DFT results

Compound	Space group	System	experiment	Method	Remark	Result
AgBC4P3N	R3m	-	-	PET-OMAD-S (machine-learned potential)	doubtful: the cell and its end members may not have kept one structure	E_mix (ref. AgBC4N4 and AgBC4P4, both P-43m) -22.11 meV/atom
Co2Al2GaSi	Imma	-	-	GGA-PBEsol	-	formation energy from the elements -0.42 eV per atom
SrCaO2	P4/mmm	-	-	SCAN+rVV10	-	V/N 15.5 Å^3/atom
AuAlS2	P42/m	-	-	LDA (VWN)	doubtful: it includes the strain energy of another functional's geometry	total energy with respect to the R-3m structure 135.7 meV/atom
AlCrCl6	R-3	-	-	HSE12s	-	second-order elastic constant C33 106.3 GPa; second-order elastic constant C44 44.34 GPa; highest spin moment of any atom 2.919 Bohr magnetons; Hill-averaged Poisson ratio 0.170; v_L (polycrystal) 5.473 km s⁻¹; transverse elastic wave velocity in the polycrystal 3.452 km s⁻¹
NbV	Fd-3m	constrained to the TaNb lattice	-	AM05	-	near-Fermi-level density of states (DOS, window half-width ≈ 0.2 eV) 1.903 states/eV per atom; average Fermi velocity 3.491 10⁵ m/s; electron spin polarization in an energy window around E_F -10.07 %
Ag2CdSnSe4	I-42m	+3% biaxial strain in the (110) plane	-	GGA-PBEsol	without LO-TO splitting	highest Γ-point phonon frequency 215 1/cm
SnGa2PtCa	Fmm2	-	-	GGA-PBEsol	-	V/N 20.9 Å^3/atom
SnNa2TeO6	R3	-	-	HSE	-	computed band-gap energy 4.44 eV
Ga2PdAgTi2	P-6m2	at p = 12 GPa	-	OFR2	-	V/N 14.3 Å^3/atom
GeTi3O8	P2/m	-	-	r²SCAN	-	mean distance between the titanium site and the 6 closest atoms 1.958 Å
Au2SbTe	P-6m2	-	-	GGA-PBEsol	-	formation energy from the elements 0.00 eV per atom
PtK2F4Cl2	I4/mmm	-	-	r²SCAN-L	doubtful	hole eff. mass (directional harmonic avg.) 2.224 m₀
Ti5WC4Si2	P3m1	-	-	SevenNet-l3i5 (machine-learned potential)	-	bulk modulus B_0 206 GPa
Pb4GeSe3Te2	R3m	-	-	r²SCAN	-	hole eff. mass (directional harmonic avg.) 0.123 m₀
PdNi3	I4/mmm	constrained to the Pt3Pd lattice	-	PBEsol+DMFT	-	highest long-lived on-site d-electron moment in the paramagnetic (PM) phase 0.846 Bohr magnetons; maximum instantaneous local moment of a d shell 1.057 Bohr magnetons; QP mass enhancement 8.078
Zn2Ni3CoSc6	I4mm	-0.8% isotropic strain within the (001) plane	-	GGA-PBEsol	without LO-TO splitting	highest Γ-point phonon frequency 277 1/cm
NbV4Ge4	I4/m	-	-	HSE	-	lowest zone-center optical phonon frequency (negative if imaginary) -118.7 1/cm
Sr2BaS3	Immm	-	-	GGA-PBEsol	without LO-TO splitting	highest Γ-point phonon frequency 220 1/cm
AlInBeTeSe3	P1	-	-	GGA-PBEsol	-	V/N 25.2 Å^3/atom
MgAg2SnS4	I-42m	-	-	r²SCAN	-	lowest zone-center optical phonon frequency (negative if imaginary) 47.14 1/cm
ordered Rb0.5K0.5S3	C2/m	-	-	GGA-PBEsol	-	lowest zone-center optical phonon frequency (negative if imaginary) -33.22 1/cm
MoP2 (molybdenum diphosphide)	C2/m	+3% isotropic strain within the (001) plane	unstrained MoP2 (orthorhombic Cmc21): band gap = 0 eV (metallic, no gap)	HSE	-	computed band-gap energy 0.00 eV
cubic cesium hafnium bromide	-	initially in the Fm-3m phase	-	GGA-PBEsol	-	V/N 34.8 Å^3/atom
ordered Mg0.5Zn0.5Se	Pmn21	-	-	LAK	doubtful: it includes the strain energy of another functional's geometry	formation energy from the elements -1.04 eV per atom
InZnTi4P2	P-6m2	-	-	r²SCAN	-	near-Fermi-level density of states (DOS, window half-width ≈ 0.2 eV) 0.642 states/eV per atom
V2SrBa2O8	R-3m	-	-	GGA-PBEsol	-	bulk modulus B_0 82 GPa
ordered Ga0.5Al0.5N	R3m	+2.4% isotropic strain within the (0001) plane	-	optB88-vdW	-	V/N 11.6 Å^3/atom
AlGaCaS4	P4/nbm	-	-	PET-MAD-S 1.6 (machine-learned potential)	-	second-order elastic constant C44 23.17 GPa; Hill-averaged Poisson ratio 0.258; v_L (polycrystal) 5.105 km s⁻¹; transverse elastic wave velocity in the polycrystal 2.915 km s⁻¹; Debye temperature Θ_D from the average sound velocity 343.1 K
TaMo5	P2/m	+2% uniaxial strain along [100]	-	r²SCAN	without LO-TO splitting	highest Γ-point phonon frequency 274 1/cm
Ta2Nb2GeSi	P4mm	-	-	BEEF-vdW	-	near-Fermi-level density of states (DOS, window half-width ≈ 0.2 eV) 0.555 states/eV per atom
Ir2Fe3Cr3N2	Fmmm	-	-	GGA-PBEsol	doubtful	formation energy from the elements -0.25 eV per atom